InAlN2 in Pna21 by DD-RSH-CAM with spin-orbit coupling -> calculated band gap Eg 3.18 eV; vs lab value: Al0.5In0.5N (alloy, wurtzite, P63mc): optical gap 2.56 eV (film, sputtered on sapphire, degenerate n-type 10^20-10^21 cm-3, Burstein-Moss shifted)
Ag₃Tb₂CsSe₅ in Cmcm by r²SCAN+rVV10 (remark: 4f levels left out) -> calculated band gap Eg 1.56 eV
GaMg₂AgTe₄ in I4̄2m by an optimally tuned hybrid with spin-orbit coupling -> calculated band gap Eg 2.44 eV
BaTe₂S in P4̄2₁m by r²SCAN+rVV10 -> calculated band gap Eg 0.43 eV
TaInBa₂O₆ in Fm3̄m by hybrid DFT (HSE06) -> calculated band gap Eg 5.94 eV
Mg2GeSe4 in Pnma by hybrid DFT (HSE06) -> calculated band gap Eg 2.43 eV; vs lab value: band gap 2.02 eV (orthorhombic, single crystal)
In₂CaO₄ in Fd3̄m by r²SCANh -> calculated band gap Eg 3.45 eV; vs lab value: In2CaO4 (Pnma): band gap 3.2 eV (powder, approximate, RuO2-loaded photocatalyst)
Cd₂HgMgS₄ in I4̄2m by an optimally tuned hybrid with spin-orbit coupling -> calculated band gap Eg 2.82 eV
Cu₂GeTeS₂ in Imm2 by hybrid DFT (HSE06) -> calculated band gap Eg 1.08 eV
Mg3TeO6 in R-3 by hybrid DFT (HSE06) -> calculated band gap Eg 5.10 eV
Ir₇ZnMg₈F₄₈ in R3̄ by hybrid DFT (HSE06) -> calculated band gap Eg 0.00 eV
ScAuO₂ in R3̄m by hybrid DFT (HSE06) -> calculated band gap Eg 2.95 eV
AgCaF₃ in R3c by DFT (r2SCAN) -> calculated band gap Eg 2.81 eV
CdAl2Se4 in Fd-3m by hybrid DFT (HSE06) -> calculated band gap Eg 2.48 eV; vs lab value: CdAl2Se4 (I-4): band gap 3.07 eV (single crystal, 85 K, transmittance and reflectance)
Zn₃HgO₄ in Pmn2₁ by r²SCANh -> calculated band gap Eg 0.89 eV
AuRbTe in Pmma by r²SCANh -> calculated band gap Eg 1.71 eV
In₂CuSe₃I in Cm by hybrid DFT (HSE06) -> calculated band gap Eg 1.25 eV
CeTi2O5 in Pmmn by hybrid DFT (HSE06) -> calculated band gap Eg 1.91 eV
CdCsP in P4/nmm, start: r²SCAN by GW (G₀W₀@r²SCAN) -> calculated band gap Eg 1.20 eV
V₂InO₅ in Cmcm by hybrid DFT (HSE06) -> calculated band gap Eg 0.00 eV
GaGe₂₆Te₂₇ in Fm3̄m by HSEsol -> calculated band gap Eg 0.00 eV
WRu₃Ba₁₂O₂₈ in P1̄ by hybrid DFT (HSE06) -> calculated band gap Eg 0.63 eV
Re₄PaY in P3̄m1 by DFT (r2SCAN) -> calculated band gap Eg 0.00 eV
TaTe7S16 in R-3m by HSE06+D3 -> calculated band gap Eg 0.00 eV
GaTb₃S₂ in C2/m by hybrid DFT (HSE06) (remark: 4f levels left out) -> calculated band gap Eg 0.00 eV
Zn8InTi7F48 in R-3 by r²SCAN0 -> calculated band gap Eg 0.00 eV
Bi₃LiSi₂O₉ in P2₁/c by DD-r²SCANH with spin-orbit coupling -> calculated band gap Eg 4.88 eV
NaLaS₂O₈ in P1̄ by hybrid DFT (HSE06) -> calculated band gap Eg 7.44 eV
Cu16Zn7CrSn8S32 in C2 by HSEsol -> calculated band gap Eg 1.28 eV
ZnCsF₄ in C2/c by hybrid DFT (HSE06) -> calculated band gap Eg 1.85 eV
Mg3Al14O24 in Cm by DD-RSH-CAM -> calculated band gap Eg 8.58 eV
ZnAu₅Pd₂ in Pbam by DFT (r2SCAN) -> calculated band gap Eg 0.00 eV